Experimentally, Pd2Si (P-62m) has a formation enthalpy of -240 kJ/mol, or -0.828 eV/atom (298 K). We ran LAK on Pd2Si (Fm-3m, no. 225) and found that its formation enthalpy is -0.5 eV/atom.
When Ge3SnS2Te2 (P4/mmm, no. 123) (at 2 GPa) is calculated with r²SCAN, the atomic volume is 24 A^3/atom.
We ran PW91 on Mg3Cd4HgS8 (Pm, no. 6) and found that its electron band mass is 0.17 m0.
When InAlO3 (C2/m, no. 12) is calculated with HSE06@PBE, the calculated min. direct gap is 3.810 eV.
We ran rVV10 on Al2B2N3As (Pmm2, no. 25) (at 6 GPa) and found that its longest As–neighbour distance in the first coordination sphere is 2.004 angstrom and its relative volume change is -13.69 %.
We ran WC on In2GeHfO7 (Cm, no. 8) and found that its electron band mass is 0.35 m0.
We ran PBE+D3 on Cd2Hg2SeTe3 (R3m, no. 160) (-0.75% biaxial strain in the (0001) plane) and found that its calculated energy band gap is 0.0 eV.
When GeSi2O6 (C222, no. 21) (+3% uniaxial strain along [010]) is calculated with rigid-ion Morse (force field), the atomic volume is 15 A^3/atom.
We ran PBE0 on CaH2O2 (P-3m1) and found that its calculated energy band gap is 6.8 eV.
We ran r2SCAN+rVV10 on Zr2Si3C3Sn2 (P3m1, no. 156) (at 6 GPa) and found that its near-Fermi-level density of states (DOS, window half-width ≈ 0.2 eV) is 0.476 states/eV per atom.
We ran r²SCAN on Pb3ZrTi2O9 (Pm, no. 6) (+0.75% biaxial strain in the (001) plane) and found that its calculated energy band gap is 2.4 eV.
In experiments on NiTi (P21/m), the volume is 13.70 Å³/atom (diffraction). We ran PBE on B2 NiTi and found that its atomic volume is 14 A^3/atom.
We ran MACE-MPA-0 (machine-learned potential) on LaLuO3 (P3m1, no. 156) (+0.8% biaxial strain in the (0001) plane) and found that its lowest zone-center optical phonon frequency (negative if imaginary) is 81.11 cm^-1.
We ran PBE+U on Cu2Ni2O3 (Fddd) and found that its maximum local spin moment is 1.740 μB.
We ran rSCAN on K2SeBr6 (Fm-3m, no. 225) (-1% uniaxial strain along [110]) (remark: doubtful) and found that its electron band mass is 0.35 m0.
We ran PET-MAD-S 1.6 (machine-learned potential) on CdHg2Zn2S5 (Imm2, no. 44) and found that its modulus of rigidity (Hill average) is 19.97 GPa, its isotropic Young's modulus in the Voigt–Reuss–Hill (VRH) scheme is 54.10 GPa, its Poisson's ratio (Hill) is 0.355, its longitudinal wave speed cL in a polycrystal is 3.918 km/s, its transverse acoustic velocity vT in polycrystalline form is 1.858 km/s and its Debye temperature from elastic wave velocities is 218.5 K.
We ran PBE+U on Rb2VW3O12 (Cm, no. 8) and found that its magnetic moment is 0.1 μB per atom.
We ran LDA on CuGe2SnTe5 (P3m1, no. 156) and found that its near-Fermi-level density of states (DOS, window half-width ≈ 0.2 eV) is 0.603 states/eV per atom.
We ran r²SCAN on Ba2ZrSnO6 (Fm-3m, no. 225) (+3.6% shear strain between [001] and [110]) and found that its strain energy is 5.633 meV atom⁻¹ and its shear stress τ is 3.470 GPa.
We ran r2SCAN+rVV10 on PbSi3C (C2/m, no. 12) and found that its near-Fermi-level density of states (DOS, window half-width ≈ 0.2 eV) is 0.191 states/eV per atom.
We ran TPSS on AuCu5Sn6 (C2/m) (+1.5% uniaxial strain along [100]) and found that its near-Fermi-level density of states (DOS, window half-width ≈ 0.4 eV) is 0.347 states/eV per atom, its strain energy is 0.945 meV atom⁻¹ and its σ (uniaxial, tension positive) is 0.978 GPa.
When SrBaHf2O6 (P4/mmm, no. 123) is calculated with HSE06@PBE, the calculated energy band gap is 5.4 eV.
When ordered Sn0.5Si0.5O2 (I-4, no. 82) (+1% biaxial strain in the (110) plane) is calculated with PBEsol, the static dielectric constant ε0 is 5.
We ran PBE+U on LiTl2CrF6 (Fm-3m) and found that its formation enthalpy is -2.7 eV/atom.